Crystal; Space group; Case; Method; Remark; Result; lab value
BaSr2AlO; P4/mmm; -; r2SCAN; -; "mass density 4.034 g cm⁻³; mean nearest-neighbour distance 2.829 Å; cell length a 5.165 Å; lattice parameter c 5.486 Å; mean distance between the aluminum site and the 12 closest atoms 3.729 Å"; -
CrAg5; Cmmm; -; r2SCAN; -; formation energy from the elements 0.11 eV atom⁻¹; -
Cd2CuInS4; I-42m; -; vdW-DF; -; calculated band gap 0.25 eV; -
Na2CrSnI6; R3; -; MACE-MPA-0 (machine-learned potential); -; compression modulus 18 GPa; -
LiAgAl2Te3Se; Cm; -; HSE06; -; "mass density 4.605 g cm⁻³; mean nearest-neighbour distance 2.553 Å; cell length a 8.458 Å; cell parameter along the b axis 8.293 Å; lattice parameter c 7.705 Å; conventional-cell β 122.7 °"; -
delafossite CuScO2; R-3m; -; r2SCAN; -; cell volume per atom 12.9 Å³/atom; volume = 12.75 Å³/atom (diffraction)
PtGe3S4Se2Te2; P1; -; rVV10; -; cell volume per atom 23.1 Å³/atom; -
LaZnSi; I41md; -; r²SCAN+D3(BJ)-ATM+SOC; -; formation energy from the elements -0.71 eV atom⁻¹; -
BiSb3O8; C2; (001) plane strained biaxially by +1%; MS1; -; cell volume per atom 13.4 Å³/atom; -
Te2SeSO8; Cm; -; PBEsol; -; formation energy from the elements -1.01 eV atom⁻¹; -
L12 Ni3Fe; -; under uniaxial strain of -2% in the [110] direction; r²SCAN+rVV10; -; "electronic DOS in a window of about ±0.2 eV centered on the Fermi energy 0.580 states/eV per atom; mean magnitude of the group velocity on the Fermi surface 3.908 10⁵ m/s; spin polarization near the Fermi level -55.54 %; maximum site-projected spin moment 3.188 μB; E_strained − E_unstrained 4.523 meV atom⁻¹; axial stress under uniaxial loading (tensile positive) -6.801 GPa"; unstrained Ni3Fe (Pm-3m): ordered moment = 2.75 μB (for Fe, neutron diffraction)
AgAuSn8; C222; -; r2SCAN; -; cell volume per atom 25.6 Å³/atom; -
Pd9AlIn2; Immm; -; r²SCAN-L; -; cell volume per atom 15.9 Å³/atom; -
PbRuTeO6; P312; at p = 2.5 GPa; PBEsol; -; cell volume per atom 13.8 Å³/atom; -
LuSeO3F; P21/m; at the lattice parameters of InSeO3F; HSE06; -; calculated Eg (direct) 5.363 eV; -
YRh2Zn3; P6/mmm; -; SOGGA; -; electronic DOS in a window of about ±0.2 eV centered on the Fermi energy 0.596 states/eV per atom; -
Fr2KYI6; Fm-3m; -; r²SCAN+SOC; -; calculated Eg (direct) 3.520 eV; -
Nb3CrC4; Pm-3m; -; LDA; -; net spin moment 0.24 μ_B/atom; -
MgCu2SiS4; I-42m; (001) plane strained biaxially by +2.25%; r2SCAN; -; cell volume per atom 18.9 Å³/atom; unstrained MgCu2SiS4 (Pmn21): volume = 18.83 Å³/atom (293 K, diffraction)
Ni2AuCu; Cmmm; -; r2SCAN; without LO-TO splitting; highest optical phonon frequency at Γ 261 cm^-1; -
CGe2Si5; Pmm2; -; GFN1-xTB (tight binding); -; lowest zone-centre optic mode frequency (negative when imaginary) 77.18 cm^-1; -
Ba2CuO2Cl; R-3m; -; LDA+U; -; cell volume per atom 23.3 Å³/atom; volume = 24.99 Å³/atom (diffraction)
In3GaP3Bi; Pmm2; -; PET-OMAD-S (machine-learned potential); -; compression modulus 56 GPa; -
LaRhF6; R-3; -; SevenNet-0 (machine-learned potential); -; lowest zone-centre optic mode frequency (negative when imaginary) 92.68 cm^-1; -